Computed values

Within SevenNet-0 (machine-learned potential), Ir substituting for Co (next to 8 Si) in MoCo3Si5 [I-4m2] (1 in 12) is found to have a ΔE_sub of 0.39 eV.
The neutral hafnium vacancy (V_{Hf}) (site 1 of 3) in Hf3Ti2Se9Te [P3m1, #156] (supercell of 45 atoms) was studied in r2SCAN+D3(BJ), where its mean outward NN displacement Δr around the defect equals -0.067 Å and its displacement d_max of the most displaced host atom equals 0.257 Å.
Within mBJ, InAl5Se5S [Cm] is found to have a hole effective mass mh* harmonically averaged over directions of 0.604 m0.
Within PBEsol, Be substituting for Ge (site 1 of 2) in Pt2Ge [P31m] (1 in 9) is found to have a ΔE_sub of -0.23 eV.
Within SevenNet-0+D3(BJ) (machine-learned potential), gallium at the tin position (Ga_{Sn}) in HfSn3S7Se [R3m, #160] (sublattice concentration 1/12) is found to have a ΔE_sub of 0.05 eV.
Co2Pd2Ni5 [C2/m] was studied in HSE06 (remark: doubtful: it relaxed to a cell whose proportions differ from the given one's by over 8%), where its magnetization M equals 1.03 μB/atom.
Gallium at the silicon position (Ga_{Si}) in NiSiP2 [P3m1, #156] (sublattice concentration 1/9) was studied in HSE06 (remark: doubtful: this method may have relaxed the cell to another structure than the given one), where its average DOS within approximately ±0.4 eV of the Fermi level equals 0.208 states/eV per atom.
Phosphorus at the selenium position (P_{Se}) (site 1 of 3) in ordered Cd0.25Hg0.75Se [Pmn21, #31] (sublattice concentration 1/16) was studied in HISS, where its maximum spin magnetic moment on a single atom equals 0.110 μ_B.
In experiments on undoped CdP2 (P43212), the band gap is 2.02 eV (single crystal, 293 K). Within HSE06, iron at the phosphorus position (Fe_{P}) (site 1 of 2) in orthorhombic CdP2 (sublattice concentration 1/16) is found to have a computed largest gap near EF of 1.190 eV, a computed energy of the lowest unoccupied state relative to the highest occupied state of 1.190 eV, a net magnetic moment of the simulation cell (spin only) of 3 μ_B and a maximum spin magnetic moment on a single atom of 3.029 μ_B.
TlNi3O6 [C2/m] was studied in r2SCAN, where its lattice constant a equals 4.856 Å, its unit cell dimension b equals 8.419 Å, its cell length c equals 6.702 Å, its theoretical density equals 5.953 g/cc, its average nearest-neighbor distance ⟨dNN⟩ equals 1.973 Å and its ∠(a, c) of the conventional cell equals 104.0 degrees.
TiTaO4 [P2/c] was studied in PBEsol, where its computed band gap equals 0.00 eV.
Within WC, the (100) surface of LaCo2AsN [Cmcm] (3.7 Å film) (remark: doubtful) is found to have an electron work function of 3.15 eV.
Within GAM, the (110) face of Ag3PTe4 [Pmn21, #31] (film thickness 11.3 Å) is found to have a CBM depth below vacuum of 3.98 eV.
Within r2SCAN+SOC, WPt4Cu3 [I4/mmm] is found to have an average DOS within approximately ±0.2 eV of the Fermi level of 0.429 states/eV per atom.
Experimentally, undoped Si (diamond, Fd-3m) has a band gap of 1.14 eV. The neutral vacancy (V_{Si}) (site 3 of 9) in Si [P21/m, #11] (supercell of 36 atoms) was studied in r2SCAN+rVV10 (remark: doubtful: the cell, or its vacuum, may be too small for this result), where its computed largest gap near EF equals 0.808 eV and its computed energy of the lowest unoccupied state relative to the highest occupied state equals 0.808 eV.
Ca2MgInO [P4/mmm, #123] was studied in SevenNet-0 (machine-learned potential) (remark: doubtful: it relaxed to a cell whose proportions differ from the given one's by over 8%), where its modulus of rigidity (Hill average) equals 32.74 GPa, its Young's modulus E in the Hill approximation equals 83.41 GPa, its highest Γ-point phonon frequency of the simulation cell equals 252.7 cm⁻¹, its mixing energy relative to Ca3InO and Mg3InO in the Pm-3m structure equals -5.880 meV/atom, its VRH Poisson's ratio equals 0.274 and its polycrystalline P-wave velocity equals 5.315 km/s.